Within r2SCAN, wurtzite zinc sulfide (ε_[11-20] = +2.4%, uniaxial) is found to have an atomic volume of 20 Å3/atom. As measured, unstrained ZnS (P63mc) has a volume of 19.81 Å³/atom (diffraction).
A 2D sheet of WS2 (tungsten disulfide) was studied in r2SCAN, where its electron affinity equals 4.0 eV.
ordered HgS0.5Se0.5 [R-3m, no. 166] was studied in MS2, where its density of states within about 0.2 eV of the Fermi energy equals 0.466 states/eV per atom and its mean Fermi velocity ⟨vF⟩ equals 4.788 10⁵ m/s.
A sheet of WTe2 was studied in r2SCAN, where its mean distance to the closest neighbouring atom equals 2.723 Å, its thickness t measured between outermost atomic centres equals 3.582 Å, its a equals 3.554 Å and its Te-site bond length averaged over the 3 nearest neighbours equals 2.723 Å.